Computed values

Cu3Sn in P63/mmc
functional: SevenNet-0 (machine-learned potential)
average volume per atom: 14.5 Å³ per atom
experimental value: Cu3Sn (Cmcm): volume = 14.27 Å³/atom (293 K, diffraction)